First-principles data

| Compound | Symmetry | System | expt. | Functional | Remark | Result |
|---|---|---|---|---|---|---|
| LuSnO2 | C2/m | - | - | HSE06 | - | cell volume per atom 16.7 Å^3/atom |
| NiCuZnAl | P4mm | - | - | PBEsol | - | cell volume per atom 12.1 Å^3/atom |
| KHg2InSe4 | I222 | - | - | AM05 | - | formation enthalpy -0.55 eV per atom |
| VNbCSn | P-3m1 | - | - | PET-MAD-S 1.6 (machine-learned potential) | - | formation enthalpy -0.46 eV per atom |
| CoNi2Ga3 | P4/mmm | at 4 GPa | - | HSE06 | without LO-TO splitting | highest-frequency Γ mode without LO–TO splitting 247 1/cm |
| tetrataenite (NiFe) | - | +1.5% biaxial strain in the (110) plane, other dimensions held | unstrained Fe0.5Ni0.5 (alloy, Fm-3m): saturation moment per atom = 1.69 μB (experimental value quoted from Swartzendruber et al.) | vdW-DF2 | - | net magnetization 1.63 μB/atom |
| CdRh2Sn | Fm-3m | - | - | HSE06 | - | cell volume per atom 16.2 Å^3/atom |
| LaRhAl4Si2 | P4/mmm | - | - | r²SCAN | doubtful: the k-mesh, or the interpolation on it, may be too coarse | electronic density of states near the Fermi level (within about 0.2 eV) 0.273 states/eV per atom |
| Be6S5O | P31m | - | - | PBEsol | - | static dielectric constant κ 7.9 |
| NbGe2 | I4/mmm | - | NbGe2 (P6222): band gap = 0 eV (a metal, no gap) | HSE06 | - | calculated E_gap 0.00 eV |
| Ti2S | P-3m1 | on the lattice of Hf2S | - | PBEsol+DMFT | - | max. long-lived d moment (PM state) 0.133 μ_B; maximum instantaneous local moment of a d shell 1.653 μ_B; mass enhancement factor 1.275 |
| In5SnSb3Te | P1 | - | - | PBEsol | - | formation enthalpy -0.08 eV per atom |